We ran DD-r²SCANH on avogadrite (potassium tetrafluoroborate) and found that its difference between the lowest direct and fundamental band gaps (E_dir − Eg) in DD-r2SCANH is 0.04 eV. We ran r²SCAN+rVV10 on BiAgP2S6 (space group P-31c) and found that its computed band gap is 1.90 eV. In the lab, BiAgP2S6 (P-1) shows a band gap of 1.7 eV (powder, 295 K, diffuse reflectance).